{"formula": "ScTiMn4", "sg": "F-43m", "xc": "PET-OMat-S (machine-learned potential)", "longitudinal speed of sound in a polycrystal [km/s]": 5.603, "transverse speed of sound in a polycrystal [km/s]": 2.127, "elastic Debye temperature [K]": 303.5}
{"formula": "BeZn3S2TeSe", "sg": "Amm2", "xc": "DFT (PBEsol)", "longitudinal speed of sound in a polycrystal [km/s]": 4.891, "transverse speed of sound in a polycrystal [km/s]": 2.665, "elastic Debye temperature [K]": 322.8}
{"formula": "Ag3VSe4", "sg": "P-43m", "xc": "PET-OMat-S (machine-learned potential)", "longitudinal speed of sound in a polycrystal [km/s]": 2.507, "transverse speed of sound in a polycrystal [km/s]": 1.300, "elastic Debye temperature [K]": 139.3}
{"formula": "Sc3TlC", "sg": "Pm-3m", "xc": "DFT (PBEsol)", "longitudinal speed of sound in a polycrystal [km/s]": 5.901, "transverse speed of sound in a polycrystal [km/s]": 3.703, "elastic Debye temperature [K]": 461.0}
{"formula": "rock-salt LaSe", "sg": "Fm-3m", "xc": "PET-OMAD-S (machine-learned potential)", "longitudinal speed of sound in a polycrystal [km/s]": 4.086, "transverse speed of sound in a polycrystal [km/s]": 1.688, "elastic Debye temperature [K]": 188.9, "expt.": "Debye temperature = 231 K (NaCl type, calorimetric, from specific heat at helium temperatures)"}
{"formula": "ScBiV2O8", "sg": "I-4m2", "xc": "DFT (PBEsol)", "longitudinal speed of sound in a polycrystal [km/s]": 6.142, "transverse speed of sound in a polycrystal [km/s]": 2.937, "elastic Debye temperature [K]": 418.8}
{"formula": "ZnAgIn2Al6", "sg": "Amm2", "xc": "r2SCAN meta-GGA", "longitudinal speed of sound in a polycrystal [km/s]": 4.634, "transverse speed of sound in a polycrystal [km/s]": 2.423, "elastic Debye temperature [K]": 300.2}
{"formula": "PtAlSn", "sg": "F-43m", "xc": "PET-OMAD-S (machine-learned potential)", "longitudinal speed of sound in a polycrystal [km/s]": 4.027, "transverse speed of sound in a polycrystal [km/s]": 1.740, "elastic Debye temperature [K]": 217.7}
{"formula": "Pt", "xc": "PET-OMAD-S (machine-learned potential)", "longitudinal speed of sound in a polycrystal [km/s]": 3.828, "transverse speed of sound in a polycrystal [km/s]": 1.355, "elastic Debye temperature [K]": 185.9, "expt.": "longitudinal speed of sound = 3.96 km/s (polycrystal, 293 K), transverse speed of sound = 1.67 km/s (298 K), Debye temperature = 225 K (fcc, 298 K)"}
{"formula": "HfVC", "sg": "Pmn21", "xc": "DFT (PBEsol)", "longitudinal speed of sound in a polycrystal [km/s]": 5.621, "transverse speed of sound in a polycrystal [km/s]": 3.075, "elastic Debye temperature [K]": 432.2}
{"formula": "YbPdAg4", "sg": "F-43m", "xc": "DFT (PBEsol)", "longitudinal speed of sound in a polycrystal [km/s]": 3.801, "transverse speed of sound in a polycrystal [km/s]": 1.907, "elastic Debye temperature [K]": 241.2}
{"formula": "MgAgZn4Al6", "sg": "C2/m", "xc": "DFT (PBEsol)", "longitudinal speed of sound in a polycrystal [km/s]": 4.708, "transverse speed of sound in a polycrystal [km/s]": 1.980, "elastic Debye temperature [K]": 264.5}
{"formula": "AgMgRhH6", "sg": "F-43m", "xc": "MACE-MPA-0 (machine-learned potential)", "longitudinal speed of sound in a polycrystal [km/s]": 4.267, "transverse speed of sound in a polycrystal [km/s]": 1.844, "elastic Debye temperature [K]": 302.6}
{"formula": "MgRuNiAl", "sg": "F-43m", "xc": "PET-OMat-S (machine-learned potential)", "longitudinal speed of sound in a polycrystal [km/s]": 6.245, "transverse speed of sound in a polycrystal [km/s]": 3.525, "elastic Debye temperature [K]": 490.0}
{"formula": "Pt6CdAg3", "sg": "Pm", "xc": "r2SCAN meta-GGA", "longitudinal speed of sound in a polycrystal [km/s]": 4.054, "transverse speed of sound in a polycrystal [km/s]": 1.897, "elastic Debye temperature [K]": 252.3}
{"formula": "FeZn2Cu", "sg": "P4/mmm", "xc": "DFT (PBEsol)", "longitudinal speed of sound in a polycrystal [km/s]": 5.064, "transverse speed of sound in a polycrystal [km/s]": 2.522, "elastic Debye temperature [K]": 367.2}
{"formula": "HfFe4Pd", "sg": "F-43m", "xc": "MACE-MPA-0 (machine-learned potential)", "longitudinal speed of sound in a polycrystal [km/s]": 5.497, "transverse speed of sound in a polycrystal [km/s]": 2.940, "elastic Debye temperature [K]": 408.5}
{"formula": "ZrRuRhGa", "sg": "F-43m", "xc": "PET-OMat-S (machine-learned potential)", "longitudinal speed of sound in a polycrystal [km/s]": 5.600, "transverse speed of sound in a polycrystal [km/s]": 3.036, "elastic Debye temperature [K]": 403.1}
{"formula": "WMoSiGe3", "sg": "Cm", "xc": "DFT (PBEsol)", "longitudinal speed of sound in a polycrystal [km/s]": 6.349, "transverse speed of sound in a polycrystal [km/s]": 3.962, "elastic Debye temperature [K]": 533.3}
{"formula": "ordered Zr0.5Ti0.5VN", "sg": "Pm", "xc": "DFT (PBEsol)", "longitudinal speed of sound in a polycrystal [km/s]": 7.669, "transverse speed of sound in a polycrystal [km/s]": 4.206, "elastic Debye temperature [K]": 611.6}
{"formula": "ordered Sr0.5Ca0.5RhSn", "sg": "Imma", "xc": "DFT (PBEsol)", "longitudinal speed of sound in a polycrystal [km/s]": 3.778, "transverse speed of sound in a polycrystal [km/s]": 2.102, "elastic Debye temperature [K]": 242.1}
{"formula": "ordered GaP0.4As0.6", "sg": "Imm2", "xc": "DFT (PBEsol)", "longitudinal speed of sound in a polycrystal [km/s]": 5.313, "transverse speed of sound in a polycrystal [km/s]": 3.102, "elastic Debye temperature [K]": 367.8}
{"formula": "IrAg7", "sg": "Fm-3m", "xc": "PET-OMat-S (machine-learned potential)", "longitudinal speed of sound in a polycrystal [km/s]": 3.755, "transverse speed of sound in a polycrystal [km/s]": 1.743, "elastic Debye temperature [K]": 226.5}
{"formula": "Ba3RaF8", "sg": "Pm-3m", "xc": "DFT (PBEsol)", "longitudinal speed of sound in a polycrystal [km/s]": 4.109, "transverse speed of sound in a polycrystal [km/s]": 2.124, "elastic Debye temperature [K]": 262.0}
{"formula": "TiMo2RuN2", "sg": "Imm2", "xc": "DFT (PBEsol)", "longitudinal speed of sound in a polycrystal [km/s]": 7.067, "transverse speed of sound in a polycrystal [km/s]": 3.699, "elastic Debye temperature [K]": 545.3}
{"formula": "ordered Hf0.75Zr1.25S", "sg": "Cm", "xc": "DFT (PBEsol)", "longitudinal speed of sound in a polycrystal [km/s]": 5.061, "transverse speed of sound in a polycrystal [km/s]": 2.575, "elastic Debye temperature [K]": 320.0}
{"formula": "MgScPtAu", "sg": "F-43m", "xc": "PET-OMAD-S (machine-learned potential)", "longitudinal speed of sound in a polycrystal [km/s]": 3.840, "transverse speed of sound in a polycrystal [km/s]": 1.809, "elastic Debye temperature [K]": 235.1}
{"formula": "Y7ScO4", "sg": "C2", "xc": "DFT (PBEsol)", "longitudinal speed of sound in a polycrystal [km/s]": 5.574, "transverse speed of sound in a polycrystal [km/s]": 3.198, "elastic Debye temperature [K]": 397.1}
{"formula": "Al4AsSb3", "sg": "Amm2", "xc": "DFT (PBEsol)", "longitudinal speed of sound in a polycrystal [km/s]": 4.881, "transverse speed of sound in a polycrystal [km/s]": 2.731, "elastic Debye temperature [K]": 299.2}
{"formula": "Ca2Ag5AuGa4", "sg": "Immm", "xc": "DFT (PBEsol)", "longitudinal speed of sound in a polycrystal [km/s]": 4.026, "transverse speed of sound in a polycrystal [km/s]": 2.096, "elastic Debye temperature [K]": 261.8}
{"formula": "ordered Hf0.25Zr0.75GeSb", "sg": "I4mm", "xc": "DFT (PBEsol)", "longitudinal speed of sound in a polycrystal [km/s]": 5.103, "transverse speed of sound in a polycrystal [km/s]": 3.104, "elastic Debye temperature [K]": 373.2}
{"formula": "LaEuPd6Au4", "sg": "Immm", "xc": "DFT (PBEsol)", "longitudinal speed of sound in a polycrystal [km/s]": 4.109, "transverse speed of sound in a polycrystal [km/s]": 2.106, "elastic Debye temperature [K]": 264.0}